Formula & Space group & Theory & Remark & Calculated bandgap [eV] & experimental value \\
\hline
NiIr2Se4 & Fd-3m & r²SCAN & - & 0.0 & - \\
CdAs & Pbca & HSE & - & 0.6 & - \\
Sr$_2$Ag$_3$Zn$_4$Ga & P-4m2 & r²SCAN & - & 0.0 & - \\
C29H33BNO2P & P1 & r²SCAN+rVV10 & - & 3.5 & - \\
Li$_3$Ho$_3$ZrS$_8$ & R-3m & r²SCAN & 4f levels left out & 1.9 & - \\
Ba$_2$CrZrO$_6$ & I4/mmm & r²SCAN+U & - & 0.3 & - \\
BaCa$_2$Ti$_2$O$_7$ & I4/mmm & HSE & - & 3.2 & - \\
Cu$_2$MgTe$_3$ & P2$_1$/m & HSE & - & 0.0 & - \\
V$_2$MoTe$_2$Se$_4$ & P3m1 & r²SCAN+rVV10 & - & 0.0 & - \\
LiYMo2O8 & P-1 & GW (G0W0 from r²SCAN) & - & 5.5 & - \\
CrTe$_3$ & P2$_1$/c & HSE & - & 0.9 & CrTe3 (P21/c): band gap = 0.9 eV (monolayer, film, approximate, MBE-grown) \\
SrGa2Te4 & I4/m & HSE & - & 1.0 & SrGa2Te4 (I4/mcm): band gap = 0.93 eV (powder, 295 K, diffuse reflectance) \\
SrYPdSe$_3$ & Cmcm & HSE & - & 0.0 & - \\
Ba$_2$MgBiSb & Cmc2$_1$ & HSE & - & 1.2 & - \\
Rb2Cr2GeSe6 & C2/m & HSE & - & 1.3 & - \\
Ba$_2$Rh$_3$IrSb$_4$ & P-4m2 & HSE & - & 0.0 & - \\
C$_{12}$H$_{11}$ClFeO & P2$_1$ & HSE & - & 3.9 & - \\
Hf2TaN4 & Fd-3m & HSE & - & 0.0 & - \\
LiNbO3 & R3m & HSE & - & 4.2 & LiNbO3 (trigonal, R3c): band gap = 4.0 eV \\
Y$_6$NSe$_3$S$_2$ & C2/m & r²SCAN & - & 0.0 & - \\
CrZn$_8$ & I4/mmm & r²SCAN & - & 0.0 & - \\
Ba3Cu2F12 & Pnnm & HSE & - & 3.2 & - \\
Mg$_2$(PO$_4$)(OH)·3H$_2$O & P2$_1$/c & HSE & - & 7.0 & - \\
Ba(BrO$_3$)$_2$ & Fdd2 & HSE & - & 6.2 & - \\
Na$_3$Np$_2$MoN$_6$ & C2/m & r²SCAN & - & 0.1 & - \\
Rb2Tl2PoO6 & C2/m & HSE & - & 2.6 & - \\
GdYbS$_3$ & Cmcm & HSE & - & 1.6 & - \\
La2WMoC3 & Cm & r²SCAN & - & 0.0 & - \\
CoNiRh4 & C2/m & r²SCAN & - & 0.0 & - \\
K$_5$Cd$_3$F$_{12}$ & P-62m & HSE & - & 0.0 & - \\
RbSm(CO$_3$)$_2$ & C2/c & HSE & 4f levels left out & 6.1 & - \\
NaAl(AsO$_4$)F & C2/c & HSE & - & 6.0 & - \\